Computed values

| formula | symmetry | functional | remark | ΔEf [eV per atom] | experiment |
|---|---|---|---|---|---|
| Ta3NbTi2C6 | C2 | DFT-PBE | - | -0.78 | - |
| Cd2BeSeTe2 | #156 | DFT-PBE | - | -0.45 | - |
| CdI2-type ZrTe2 | - | DFT-r2SCAN | doubtful: it includes the strain energy of another functional's geometry | -1.06 | formation enthalpy -294.1 kJ/mol (powder, 298.15 K, fluorine combustion calorimetry) |
| TiWAl6 | #123 | DFT-PBEsol | - | -0.28 | - |
| GaP | #166 | PBE+D3 | doubtful: it includes the strain energy of another functional's geometry | -0.33 | GaP (zincblende, F-43m): formation enthalpy -100.2 kJ/mol, or -0.5193 eV/atom (298 K) |
| MoVS3Se | P3m1 | vdW-DF2 | doubtful: it includes the strain energy of another functional's geometry | -0.82 | - |
| TlPbI3 | #63 | WC | doubtful: it includes the strain energy of another functional's geometry | -0.78 | - |
| TiZr2NbSi4 | #47 | optB86b-vdW | doubtful: it includes the strain energy of another functional's geometry | -0.49 | - |
| SiO2 | #141 | rSCAN | doubtful: it includes the strain energy of another functional's geometry | -2.75 | SiO2 (alpha, P3121): formation enthalpy -910.94 kJ/mol (298 K) |
| BaSrZr2O6 | Pmm2 | DFT-PBEsol | - | -3.39 | - |
| HfTa3O8 | #12 | LAK | doubtful: it includes the strain energy of another functional's geometry | -3.09 | - |
| HfTaNb2N4 | P2/m | DFT-PBEsol | - | -1.57 | - |
| Al2SiO5 | #15 | rSCAN | doubtful: it includes the strain energy of another functional's geometry | -3.20 | Al2SiO5 (phase not stated): formation enthalpy -2590.3 kJ/mol (298 K) |
| SnC | #186 | vdW-DF2 | doubtful: it includes the strain energy of another functional's geometry | 0.93 | - |
| rock-salt GaN | Fm-3m | r²SCAN+D3(BJ) | - | -0.28 | GaN (P63mc): formation enthalpy -100 kJ/mol |
| HfTa | P4/mmm | DFT (LDA) | - | 0.20 | - |
| PtCo2Si6 | #71 | DFT-PBEsol | - | -0.57 | - |
| NaSnP | #186 | DFT-PBEsol | - | -0.32 | - |
| RuCoB2 | #119 | AM05 | doubtful: it includes the strain energy of another functional's geometry | -0.33 | - |
| CdCu3S4 | P4mm | rev-vdW-DF2 | - | -0.11 | - |
| HfZr2TiSe8 | #121 | SevenNet-0+D3(BJ) (machine-learned potential) | - | -1.15 | - |
| Ca4NSbBr2 | #119 | PET-OMAD-S (machine-learned potential) | - | -1.35 | - |
| CsNaH2 | #166 | PBE+SOC | doubtful: it includes the strain energy of another functional's geometry | -0.19 | - |
| TaMo3N4 | #164 | RPBE | doubtful: it includes the strain energy of another functional's geometry | -0.34 | - |